First-principles data

PBE0 gives cubic LuNi4Sb4Y3 (P-43m, cubic) (remark: doubtful: it includes the strain energy of another functional's geometry) a formation energy referenced to the F-43m phases of LuNiSb and YNiSb of 1.213 meV per atom. GW (G₀W₀@PBE) gives trigonal GaInN3Sc (P3m1, trigonal) a calculated band gap of 2.55 eV. GLLB-SC predicts that wurtzite MgTe has a calculated minimum direct band gap of 4.571 eV. When it is measured, the band gap is 3.49 eV (β, wurtzite, direct). DFT-PBEsol gives tetragonal Co2NbRh (P4/mmm, tetragonal) a ΔEf of -0.30 eV per atom. DFT-PBEsol predicts that zinc-blende CdS (F-43m) (at 4 GPa) has an average volume per atom of 23.4 Å^3/atom. Measurements on CdS (F-43m) at ambient pressure find a volume of 24.81 Å³/atom (diffraction). LAK predicts that galena (PbS) has an average volume per atom of 28.1 Å^3/atom. As measured, PbS (Fm-3m) has a volume of 25.86 Å³/atom (120 K, diffraction). PET-MAD-S 1.6 (machine-learned potential) predicts that antifluorite Li2Se has an average volume per atom of 17.9 Å^3/atom. In the lab, it shows a volume of 18.05 Å³/atom (diffraction). PET-MAD-S 1.6 (machine-learned potential) gives rhombohedral AgAl6 (R-3, rhombohedral) a C44 of 40.01 GPa, a polycrystalline Poisson's ratio ν (Hill average) of 0.308, a longitudinal wave speed cL in a polycrystal of 6.038 km/s, an isotropic aggregate VS of 3.177 km/s and a Debye temperature derived from elastic moduli of 419.4 K. DFT-PBEsol gives NaCl-type HK a GH of 11.39 GPa, a Hill Young's modulus EH of 27.38 GPa, a C11 of 33.67 GPa, a C12 of 6.16 GPa and a C44 of 10.04 GPa. DFT-PBE predicts that hexagonal NiTe has an average volume per atom of 19.1 Å^3/atom. When it is measured, the volume is 18.15 Å³/atom (diffraction). PBE+D3(BJ) predicts that tetragonal HgNa2O2 (I4/mmm, tetragonal) (remark: doubtful) has a reciprocal of the direction-averaged inverse hole effective mass of 1.869 m_e. PET-OMAD-S (machine-learned potential) predicts that zinc blende GeSi has a HV (empirical estimate) of 7.013 GPa, a longitudinal wave speed cL in a polycrystal of 5.926 km/s, an isotropic aggregate VS of 3.432 km/s and a Debye temperature derived from elastic moduli of 409.7 K. DFT-PBEsol gives trigonal Al2GaP3 (P3m1, trigonal) an average volume per atom of 20.4 Å^3/atom. DFT-PBEsol predicts that tetragonal CdMgTe2 (P-4m2, tetragonal) has an average volume per atom of 33.6 Å^3/atom. DFT-PBEsol gives wurtzite SZn (P63mc, hexagonal) (-0.75% biaxial strain in the (0001) plane) an average volume per atom of 19.0 Å^3/atom. As measured, unstrained SZn (P63mc) has a volume of 19.81 Å³/atom (diffraction). PET-OMat-S (machine-learned potential) predicts that HfWN2 (P-6m2) has an average volume per atom of 11.0 Å^3/atom. DFT-PBE gives InAlP2 (P3m1) an average volume per atom of 23.6 Å^3/atom. PET-OMat-S (machine-learned potential) gives rhombohedral C2TiVZr (R3m, rhombohedral) an average volume per atom of 12.6 Å^3/atom. DFT-PBEsol predicts that rock salt SSr (+1.2% biaxial strain in the (001) plane) has a polycrystalline Poisson's ratio ν (Hill average) of 0.222, a longitudinal wave speed cL in a polycrystal of 5.038 km/s, an isotropic aggregate VS of 3.010 km/s and a Debye temperature derived from elastic moduli of 330.1 K. PBE0@PBE gives rhombohedral Te2TlY (R-3m, rhombohedral) a calculated band gap of 1.49 eV. MACE-MPA-0 (machine-learned potential) predicts that orthorhombic Si3Sn (Fmm2, orthorhombic) (-0.5% biaxial strain in the (001) plane) has an average volume per atom of 25.1 Å^3/atom. DFT (r2SCAN) predicts that hexagonal C2Ta (P6/mmm, hexagonal) has a basal-plane ρλ of 4.741 10⁻¹⁶ Ω m² and a bulk resistivity × MFP, c direction of 4.447 10⁻¹⁶ Ω m². DFT-PBEsol predicts that trigonal CaCd2P2 (P-3m1, trigonal) (on the lattice of CaZn2P2) has a reciprocal of the direction-averaged inverse hole effective mass of 0.203 m_e. PBEsol+SOC gives rock-salt PbSe (Fm-3m) (-1.6% biaxial strain in the (001) plane) an average volume per atom of 27.3 Å^3/atom. When unstrained PbSe (Fm-3m) is measured, the volume is 28.45 Å³/atom (120 K, diffraction). revPBE predicts that AlBNAs (R3m) (-3% biaxial strain in the (0001) plane) has a calculated band gap of 0.00 eV. MACE-MPA-0 (machine-learned potential) gives tetragonal AlCo2Nb (P4/mmm, tetragonal) a wavenumber of the lowest-lying optical phonon at the Brillouin zone centre (negative if imaginary) of 129.0 1/cm. DFT-PBE predicts that CuAl2-type NiTa2 has an average volume per atom of 15.7 Å^3/atom. When it is measured, the volume is 15.69 Å³/atom (diffraction). DFT-PBEsol gives cubic InNb6Sn (Pm-3, cubic) a N(E) within ~0.4 eV of EF of 1.248 states/eV per atom and a maximum zone-centre vibrational frequency of the computational cell of 203.5 1/cm. DFT (LDA) gives GaBP2 (P3m1) (remark: without LO-TO splitting) an ω_max(Γ) of 721 1/cm. GW (G₀W₀@PBE) gives zincite (OZn) (-1.5% biaxial strain in the (0001) plane) a calculated minimum direct band gap of 2.021 eV. Experiment gives unstrained OZn (P63mc) a band gap of 3.34 eV. GW (G₀W₀@PBEsol) gives 3C-CSi (F-43m, cubic) (+3% biaxial strain in the (110) plane, other dimensions held) a calculated minimum direct band gap of 5.192 eV. Experiment gives unstrained CSi (cubic, F-43m) a smallest direct gap of 6.0 eV (300 K). revPBE gives cubic ScZr3 (Pm-3m, cubic) a calculated band gap of 0.00 eV.